Computed values

* HfTa3C4 in Pm-3m: DFT (PBE) cell volume per atom 11 Å^3/atom
* orthorhombic MgZn3O4 in #38, +1.5% strain applied along the [001] axis: DFT (LDA) cell volume per atom 12 Å^3/atom
* monoclinic HfVSe4 in #10: PBE+D3(BJ) cell volume per atom 21 Å^3/atom
* hexagonal stannic oxide (SnO2) in #186, +1.5% (0001) biaxial strain: PBE+D3(BJ) cell volume per atom 13 Å^3/atom; vs expt.: unstrained SnO2 (P42/mnm): volume 11.91 Å³/atom (diffraction)
* CuAu-ordered Ga2AsSb in #115: DFT (PBEsol) cell volume per atom 26 Å^3/atom
* BaCaZr2O6 in P4/mmm, at 3 GPa: rigid-ion Morse (force field) cell volume per atom 14 Å^3/atom
* ZrHfSi2 in Pmmn: DFT (PBEsol) cell volume per atom 17 Å^3/atom
* anatase-type zirconium oxide in #141: DFT (PBE) cell volume per atom 15 Å^3/atom; vs expt.: ZrO2 (P21/c): volume 11.72 Å³/atom (diffraction)